crystal, symmetry, system, theory, volume [Å³/atom], measured
Na2O, No. 225, -2% uniaxial strain along [001], PET-OMAD-S (machine-learned potential), 14.0, unstrained Na2O (Fm-3m): volume = 14.25 Å³/atom (diffraction)